Within HSE06, Sb2Se2Te [R-3m] (+1% biaxial strain in the (0001) plane) is found to have a computed band gap of 0.40 eV.
Within PET-OMat-S (machine-learned potential), ScReC2 (scandium rhenium carbide) [P63/mmc, No. 194] (remark: without LO-TO splitting) is found to have a top optical phonon of 773 cm⁻¹.
TaHf5CN5 [P3m1, No. 156] was studied in r2SCAN, where its computed band gap equals 0.00 eV.
Within PBE+U, Ag2VO3 [P21/c] is found to have an energy of formation of -1.34 eV per atom.
Within Vashishta (force field), SiO2 [Fd-3m] (+2.4% uniaxial strain along [001]) is found to have an energy relative to the unstrained cell of 1.437 meV/atom and a uniaxial stress, positive in tension of 1.118 GPa.
Within PBE, Hf2SiO [R-3m, No. 166] is found to have an energy of formation of -1.24 eV per atom.
Within MACE-MPA-0 (machine-learned potential), a 2D slab of VTe2 (vanadium telluride) (keeping the TaTe2 lattice) is found to have a lowest optical phonon at the zone centre (negative if imaginary) of 87.64 cm⁻¹.
Within PET-OMAD-S (machine-learned potential), intermetallic PtCuAl3 [P3m1, No. 156] is found to have a shear modulus (Hill average) of 62.36 GPa, a Young's modulus (Hill average) of 159.4 GPa, an elastic constant C11 of 195.2 GPa, an elastic constant C12 of 85.08 GPa, an elastic constant C13 of 63.01 GPa and an elastic constant C33 of 271.1 GPa.
Within rev-vdW-DF2, B2NP [P-6m2, No. 187] (remark: without LO-TO splitting) is found to have a top optical phonon of 1339 cm⁻¹.
ordered Sr0.5Ba0.5TiO3 [P4/mmm, No. 123] (biaxial ε_∥ = -1%, (001) plane) was studied in rigid-ion Morse (force field), where its volume equals 12.3 Å³ per atom.
Within PBEsol, intermetallic La6AgIn [P-6m2, No. 187] (remark: without LO-TO splitting) is found to have a top optical phonon of 135 cm⁻¹.
Pt2Si (platinum silicide) [P63/mmc, No. 194] (under an applied pressure of 6 GPa) was studied in SCAN, where its density of states within about 0.2 eV of the Fermi level equals 0.354 states/eV per atom.
Within PBE, antifluorite Li2Se (biaxial ε_∥ = +1%, (110) plane) is found to have a lowest optical phonon at the zone centre (negative if imaginary) of 257.7 cm⁻¹, a mean electronic relative permittivity of 4.338 and a long-wavelength refractive index (mean over directions) of 2.083.
Within SCAN, a 2D slab of ordered SnS0.5Se0.5 (+1.2% uniaxial strain along the shortest lattice vector) is found to have an energy relative to the unstrained cell of 0.737 meV/atom and a uniaxial stress, positive in tension of 0.427 N/m.
spinel CuCo2O4 (biaxial ε_∥ = -0.8%, (001) plane) was studied in PBE, where its density equals 6.110 g/cm³, its mean distance to the nearest neighbour equals 1.921 Å, its shortest distance from O to its first shell of neighbours equals 1.913 Å, its longest distance from O to its first shell of neighbours equals 1.965 Å and its strain normal to the (001) plane equals 1.124 %.
Within LDA, HfZrBr3Cl3 [P31m] (at 1 GPa) is found to have a volume of 24.8 Å³ per atom.
CoNiCu2 [Pmm2] (+0.5% uniaxial strain along [001]) was studied in r2SCAN, where its density of states within about 0.2 eV of the Fermi level equals 0.667 states/eV per atom, its mean Fermi velocity equals 3.708 10⁵ m/s, its spin polarisation near the Fermi level equals -48.64 % and its largest spin moment on one atom equals 1.973 μB.
Within r2SCAN, defect chalcopyrite CdGa2Se4 (biaxial ε_∥ = +1%, (110) plane) is found to have a lattice constant c of 10.92 Å, a density of 5.092 g/cm³, a mean distance to the nearest neighbour of 2.460 Å, a shortest distance from Cd to its first shell of neighbours of 2.662 Å, a longest distance from Cd to its first shell of neighbours of 2.671 Å and a strain normal to the (110) plane of -0.691 %. As measured, unstrained CdGa2Se4 (I-4) has a = 5.743, c = 10.756 Å (structure refinement) and a density of 5.326 g/cm³ (X-ray diffraction).
InGaAlSb3 [P3m1] was studied in PBEsol, where its density equals 5.177 g/cm³, its mean distance to the nearest neighbour equals 2.683 Å, its lattice constant a equals 4.435 Å, its lattice constant c equals 10.86 Å and its mean distance from the Sb site to its 4 nearest neighbours equals 2.717 Å.
BaSrZr2O6 [P4/mmm] (+2% biaxial strain in the (001) plane, other dimensions held) was studied in PBEsol, where its mean in-plane stress, positive in tension equals 7.300 GPa.
Within HSE06@PBE, SnZnO2 [P4mm] (at 6 GPa) is found to have a computed band gap of 1.04 eV.
PbZrO3 (lead zirconium oxide) [Cmcm, No. 63] was studied in r2SCAN, where its longest distance from Pb to its first shell of neighbours equals 2.703 Å.
fluorite-type PtGa2 was studied in PBEsol (remark: doubtful), where its density equals 10.65 g/cm³.
Within PBE, ordered Al0.75In0.25N [Amm2, No. 38] (Ima2 ordered phase) is found to have a volume of 11.9 Å³ per atom.
VMnP (vanadium manganese phosphide) [P4/nmm, No. 129] was studied in PBE, where its density of states within about 0.2 eV of the Fermi level equals 0.771 states/eV per atom, its spin polarisation near the Fermi level equals -28.82 % and its largest spin moment on one atom equals 1.484 μB.
Within LDA, ScZnInO4 (scandium zinc indium oxide) [R3m, No. 160] is found to have a hole mass (harmonic mean over directions) of 1.841 m_e.
Within PET-OMAD-S (machine-learned potential), 4H-Ge (biaxial ε_∥ = +1%, (0001) plane) is found to have a volume of 23.1 Å³ per atom. Measurements on unstrained Ge (Fd-3m) find a volume of 22.64 Å³/atom (298 K, diffraction).
EuYGaSi3 (europium yttrium gallium silicide) [Pnma, No. 62] was studied in PBE+U, where its net moment equals 1.17 μB per atom.
A sheet of TlBr (+1.6% biaxial strain in its plane) was studied in PBE, where its computed smallest direct gap equals 3.072 eV.
NiIn2S4 thiospinel was studied in AM05, where its volume equals 20.0 Å³ per atom.
NaCl-type CaSe was studied in GW (G0W0@PBE), where its computed smallest direct gap equals 4.404 eV. Measurements on it find a smallest direct gap of 4.9 eV.
wurtzite ZnS was studied in PBE, where its lowest optical phonon at the zone centre (negative if imaginary) equals 67.53 cm⁻¹ and its mean electronic relative permittivity equals 5.847. Experimentally, ZnS (zincblende, F-43m) has an electronic permittivity of 5.